| crystal | space group | system | measured | method | result |
|---|---|---|---|---|---|
| VHfAgO5 | C2/c | - | - | PBEsol | volume 14.5 Å³/atom |
| SrAg2Al2 | I4/mmm | - | - | PBEsol+D3 | density of states within about 0.2 eV of the Fermi level 0.484 states/eV per atom |
| Ga6HfSc | P4/mmm | - | - | PET-OMat-S (machine-learned potential) | elastic constant C44 33.31 GPa; Poisson's ratio (Hill average) 0.317; longitudinal speed of sound in a polycrystal 4.125 km/s; transverse speed of sound in a polycrystal 2.135 km/s; elastic Debye temperature 274.3 K |
| Mo2NbTi | Fm-3m | - | - | PBEsol | formation energy -0.10 eV/atom |
| CdP2 | Pna21 | -1% [010] uniaxial strain | unstrained CdP2 (Pna21): volume 23.07 Å³/atom (diffraction) | PBEsol+D3 | volume 22.1 Å³/atom |
| Sc2La4O9 | Cm | - | - | HSE06 | highest zone-centre vibration of the computed cell 615.5 cm⁻¹ |
| BaNiCu2 | R-3m | - | - | PBEsol | formation energy 0.01 eV/atom |
| Nb5MoN6 | P-62m | - | - | LDA | density of states within about 0.4 eV of the Fermi level 0.221 states/eV per atom |